DFT results

Within SevenNet-l3i5+D3(BJ) (machine-learned potential), ZrCl4 (I-42m) is found to have an atomic volume of 32 Å³/atom. As measured, ZrCl4 (P2/c) has a volume of 27.82 Å³/atom (diffraction).
Within DFT-r2SCAN, Pb4S2SeTe (No. 119) is found to have an atomic volume of 30 Å³/atom.
Within DFT-r2SCAN, the strontium silver silicide SrAgSi3 (No. 107) is found to have an atomic volume of 20 Å³/atom.
Within DFT-r2SCAN, CuIr3 intermetallic (No. 65) is found to have an atomic volume of 14 Å³/atom.
orthorhombic perovskite yttrium indate was studied in DFT-r2SCAN, where its atomic volume equals 13 Å³/atom. In experiments on YInO3 (P63cm), the volume is 13.86 Å³/atom (diffraction).
Within DFT-r2SCAN, AgAl4Si (R-3m) is found to have an atomic volume of 18 Å³/atom.
V2WIn intermetallic (No. 123) was studied in HISS, where its atomic volume equals 16 Å³/atom.
carbon dioxide (No. 33) was studied in PET-OMAD-S (machine-learned potential), where its atomic volume equals 8 Å³/atom. Experiment gives CO2 (Pa-3) a volume of 14.82 Å³/atom (150 K, diffraction).
Al (Fm-3m) (-3.6% uniaxial strain along [111]) was studied in PET-OMat-S (machine-learned potential), where its atomic volume equals 16 Å³/atom. In the lab, unstrained Al (Fm-3m) shows a volume of 16.60 Å³/atom (diffraction).
alpha-hexaboron monoxide was studied in DFT-r2SCAN, where its atomic volume equals 7 Å³/atom. In the lab, it shows a volume of 7.34 Å³/atom (diffraction).
TiIr (Cmmm) (-1.5% biaxial strain in the (001) plane) was studied in MACE-MPA-0 (machine-learned potential), where its atomic volume equals 15 Å³/atom. Measurements on unstrained TiIr (P4/mmm) find a volume of 14.74 Å³/atom (diffraction).
Within r2SCAN+rVV10, half-Heusler HfIrSb (F-43m) is found to have an atomic volume of 21 Å³/atom.
Within DFT-HSE06, Ba2CN2Cl2 (No. 12) is found to have an atomic volume of 25 Å³/atom.
Within HISS, CaMgAgLa (Imm2) is found to have an atomic volume of 29 Å³/atom.
Within DFT-r2SCAN, CuAuCdGeS3Te (No. 1) (at p = 2 GPa) is found to have an atomic volume of 22 Å³/atom.
Within DFT-r2SCAN, the cesium gold chloride Cs2AuCl (No. 123) is found to have an atomic volume of 37 Å³/atom.
Mo3Pd intermetallic (No. 223) was studied in mBEEF, where its atomic volume equals 15 Å³/atom.
HgSn3Te3Se (Amm2) was studied in MS-PBEl, where its atomic volume equals 31 Å³/atom.
the zirconium zinc gallium germanide Zr2Zn2GaGe (No. 187) was studied in DFT-PBEsol, where its atomic volume equals 17 Å³/atom.
Within DFT (LDA), GeGaAsSe (No. 156) is found to have an atomic volume of 23 Å³/atom.
Within PET-OMAD-S (machine-learned potential), the titanium molybdenum silicide TiMoSi4 (No. 12) is found to have an atomic volume of 14 Å³/atom.
CdNS3 (No. 148) was studied in r2SCAN+D3(BJ), where its atomic volume equals 18 Å³/atom.
LaZnPO (No. 166) (uniaxial strain ε = -1.5% along [11-20]) was studied in HSE03, where its atomic volume equals 18 Å³/atom.
Within DFT-PBEsol, CsK2Au3 intermetallic (No. 123) is found to have an atomic volume of 31 Å³/atom.
Within DFT-HSE06, ScAgCd2 (Fm-3m) (+0.8% biaxial strain in the (111) plane) is found to have an atomic volume of 20 Å³/atom.
Within PET-MAD-S 1.6 (machine-learned potential), In3BP3As (No. 38) is found to have an atomic volume of 22 Å³/atom.
BeHg3TeS3 (No. 160) was studied in DFT-HSE06, where its atomic volume equals 25 Å³/atom.
lanthanum orthoniobate (No. 88) ((001)-plane biaxial strain: +0.8%) was studied in MACE-MPA-0 (machine-learned potential), where its atomic volume equals 15 Å³/atom. As measured, unstrained LaNbO4 (C2/c) has a volume of 13.95 Å³/atom (diffraction).
the copper indium gallium selenide Cu2InGaSe4 (No. 121) was studied in SevenNet-l3i5 (machine-learned potential), where its atomic volume equals 24 Å³/atom.
Within Stillinger-Weber (force field), CdSe (R3m) is found to have an atomic volume of 28 Å³/atom. Experiment gives CdSe (P63mc) a volume of 28.05 Å³/atom (diffraction).
BTe (No. 42) was studied in r2SCAN+D3(BJ), where its atomic volume equals 21 Å³/atom.
BaSrZnWO6 (No. 216) was studied in DFT-HSE06, where its atomic volume equals 13 Å³/atom.